DFT results

PET-MAD-S 1.6 (machine-learned potential) predicts that the tungsten molybdenum boride WMoB4 [R3m, No. 160] has a formation energy of -0.41 eV per atom. SevenNet-l3i5 (machine-learned potential) gives Au8Pb3Ge [P-4m2] a formation energy of -0.02 eV per atom. TPSS predicts that Hf6SnSiO16 [C2/m] (remark: doubtful: it includes the strain energy of another functional's geometry) has a formation energy of -3.17 eV per atom. PBE predicts that NaO3Cl [P21/m, No. 11] (remark: doubtful: it includes the strain energy of another functional's geometry) has a formation energy of -0.64 eV per atom. As measured, NaO3Cl (P213) has a formation enthalpy of -365.77 kJ/mol, or -0.75819 eV/atom (298 K). r2SCAN predicts that Si2GeSn [P3m1, No. 156] has a formation energy of 0.13 eV per atom. PBE predicts that Li3SbSe3 [R-3, No. 148] has a formation energy of -0.89 eV per atom. SevenNet-0 (machine-learned potential) predicts that the yttrium gallium oxide Y3GaO6 [R3, No. 146] has a formation energy of -3.08 eV per atom. LDA gives In3Al2As5 [Imm2] (remark: doubtful: it includes the strain energy of another functional's geometry) a formation energy of -0.30 eV per atom. SevenNet-0 (machine-learned potential) gives the indium gallium aluminum antimonide InGa4AlSb6 [Pm, No. 6] a formation energy of -0.14 eV per atom. r2SCAN gives the yttrium scandium indium nitride YScInN3 [C2/m, No. 12] a formation energy of -1.35 eV per atom. PET-MAD-S 1.6 (machine-learned potential) gives InAlPAs [R3m, No. 160] a formation energy of -0.49 eV per atom. PET-OMat-S (machine-learned potential) gives CdSnAsP [Cc] a formation energy of -0.11 eV per atom. rev-vdW-DF2 gives the vanadium tungsten silicide VW3Si8 [Immm, No. 71] (remark: doubtful: it includes the strain energy of another functional's geometry) a formation energy of -0.34 eV per atom. PBE predicts that Cs3As2I9 [P-3m1, No. 164] has a formation energy of -0.96 eV per atom. PBEsol gives CoCuSbAs [P3m1, No. 156] a formation energy of -0.11 eV per atom. MACE-MPA-0 (machine-learned potential) gives Sn2GeSi5 [R3m, No. 160] a formation energy of 0.13 eV per atom. LAK gives TaGeSi [Cm, No. 8] (remark: doubtful: it includes the strain energy of another functional's geometry) a formation energy of -0.14 eV per atom. LDA gives GaPb2Sn2 intermetallic [P2/c, No. 13] (remark: doubtful: it includes the strain energy of another functional's geometry) a formation energy of 0.04 eV per atom. PET-OMat-S (machine-learned potential) gives the barium silver tin selenide BaAg2SnSe4 [I222, No. 23] a formation energy of -0.74 eV per atom. PBE+D3(BJ) gives a nanosheet of MoSeTe [P63mc, No. 186] (1 layer) a formation energy of -0.34 eV per atom. optB86b-vdW predicts that the thallium indium sulfide TlIn3S4 [I-42m, No. 121] has a formation energy of -0.40 eV per atom. r2SCAN predicts that β-silicon nitride has a formation energy of -1.28 eV per atom. In experiments on it, the formation enthalpy is -828 kJ/mol (powder, 298.15 K, fluorine combustion calorimetry). PET-OMAD-S (machine-learned potential) gives MoP2 (molybdenum diphosphide) [Cmc21, No. 36] a formation energy of -0.63 eV per atom. r²SCAN+D3(BJ) gives Nb2W2S5Te2Se [Pm, No. 6] a formation energy of -0.85 eV per atom. MACE-MPA-0 (machine-learned potential) predicts that the tungsten iron cobalt boride W4FeCoB4 [C2/m, No. 12] has a formation energy of -0.46 eV per atom. PET-OMat-S (machine-learned potential) gives Li6Cl4IBr [Cmmm, No. 65] a formation energy of -1.76 eV per atom. PBE+D3(BJ) predicts that In2Ga3PAs4 [I-4m2, No. 119] (remark: doubtful: it includes the strain energy of another functional's geometry) has a formation energy of -0.25 eV per atom. LDA predicts that the titanium tin sulfide TiSnS4 [Imma, No. 74] has a formation energy of -0.97 eV per atom. PBEsol predicts that SnSiO4 [P321, No. 150] has a formation energy of -2.08 eV per atom. vdW-DF-cx gives a nanosheet of WMoTeSe3 (remark: doubtful: it includes the strain energy of another functional's geometry) a formation energy of -0.36 eV per atom. PBE gives Cd4Ca4AsP3Cl4 [P-6m2, No. 187] a formation energy of -1.05 eV per atom. vdW-DF-cx gives a nanosheet of SnBiSbSe4 [R3m, No. 160] (1 layer) (remark: doubtful: it includes the strain energy of another functional's geometry) a formation energy of -0.37 eV per atom.